First-principles data

| compound | symmetry | case | observed | theory | remark | result |
|---|---|---|---|---|---|---|
| Ti3CoSi2 | Pnnm | (100) slab, 12.6 Å thick film | - | AM05 | doubtful: it includes the strain energy of another functional's geometry | surface energy γ 2.6 J/m² |
| SrCuNiF6 | C2 | (100) slab, 5.4 Å thick film | - | DFT-HSE06 | - | surface energy γ 0.4 J/m² |
| Cu3AgZn2Si2S8 | C2 | - | - | PET-MAD-S 1.6+D3(BJ) (machine-learned potential) | - | E_f -0.7 eV atom⁻¹ |
| B12SbP | R3m | - | - | DFT-r2SCAN | - | hole effective mass (harmonic mean over directions) 0.622 m0 |
| Al2NP | P-4m2 | neutral Cu interstitial, 32-atom cell | - | DFT-PBEsol | - | D(E) averaged from about 0.4 eV below to about 0.4 eV above EF 0.076 states/eV per atom |
| Pb3Cd2S5 | C2/m | neutral S vacancy (site 2 of 3), 30-atom cell | - | DFT-HSE06 | - | calculated largest energy gap near the Fermi level 0.633 eV; calculated energy of the lowest unoccupied state relative to the highest occupied state 0.609 eV |
| Rh2Ni5Al7 | P2/m | neutral antisite aluminum on the nickel sublattice (site 2 of 3), 28-atom supercell | - | DFT-HSE06 | - | D(E) averaged from about 0.4 eV below to about 0.4 eV above EF 0.280 states/eV per atom |
| Pt2Ni | I41/amd | - | - | DFT-PBEsol | - | calculated band-gap energy 0.0 eV |
| Hf3Zr3Zn2O2 | Cm | - | - | DFT-r2SCAN | - | polycrystalline shear wave velocity 3.005 km/s; ΘD (elastic) 390.0 K |
| SrLa4Pt4 | I4/m | (100) slab, 14.3 Å thick film | - | DFT-HSE06 | doubtful: it includes the strain energy of another functional's geometry | surface energy γ 0.7 J/m² |
| fct CoPt | - | - | volume 13.34 Å³/atom (diffraction) | MEAM (force field) | - | volume per atom 14 Å³/atom |
| Sn3SeTe2 | P-3m1 | sulfur-on-selenium substitution, 1 in every 4 substituted | - | DFT-HSE06 | doubtful: it includes the strain energy of another functional's geometry | substitution energy 0.1 eV |
| ordered ScSi0.25Ge0.75 | Cm | - | - | DFT-r2SCAN | - | volume per atom 19 Å³/atom |
| purple gold (AuAl2) | - | - | - | PBEsol+D3(BJ) | - | D(E) averaged from about 0.4 eV below to about 0.4 eV above EF 0.294 states/eV per atom |
| LaPdAuGe2 | - | (100) slab, thickness: approx. 9 Å, indexing: ordered cell, substitution: Cu for outermost Au | - | DFT-PBEsol | - | D(E) averaged from about 0.2 eV below to about 0.2 eV above EF 0.683 states/eV per atom |
| SrMgAg2Ga2 | P-3m1 | - | - | PET-OMat-S (machine-learned potential) | - | E_f -0.3 eV atom⁻¹ |